Calculated properties

## rhombohedral silver aluminum sulfide (AgAlS2) (R-3m)
r²SCAN+rVV10 results
average volume per atom: 17 Å^3/atom
measured: AgAlS2 (P3m1): volume = 18.14 Å³/atom (diffraction)

## orthorhombic NiSiS (Pca21)
r²SCAN+rVV10 results
average volume per atom: 14 Å^3/atom

## wurtzite-stannite copper zinc silicon sulfide
r²SCANh results
average volume per atom: 18 Å^3/atom
measured: volume = 18.26 Å³/atom (296 K, diffraction)

## monoclinic ZrYF7 (P21/m)
DFT-r2SCAN results
average volume per atom: 16 Å^3/atom

## orthorhombic SnPtCa (Pnma)
DFT-r2SCAN results
average volume per atom: 22 Å^3/atom

## orthorhombic LuSBr (Pmmn)
DFT-PBE results
average volume per atom: 33 Å^3/atom

## triclinic ordered W0.5Mo0.5Cl3 (P1)
r²SCAN+rVV10 results
average volume per atom: 22 Å^3/atom

## YMgAl (P-62m)
DFT-r2SCAN results
average volume per atom: 24 Å^3/atom

## KAs4O6Br (P6/mmm)
r²SCAN+rVV10 results
average volume per atom: 18 Å^3/atom
measured: volume = 17.91 Å³/atom (diffraction)

## Ac3Fe2Mo2O13 (I4/mmm)
r²SCAN+U results
average volume per atom: 13 Å^3/atom

## rhombohedral ScYSeS (R3m)
DFT-PBE results
average volume per atom: 21 Å^3/atom

## CsI (P63/mmc)
DFT-PBE results
average volume per atom: 75 Å^3/atom
measured: CsI (Pm-3m): volume = 47.62 Å³/atom (diffraction)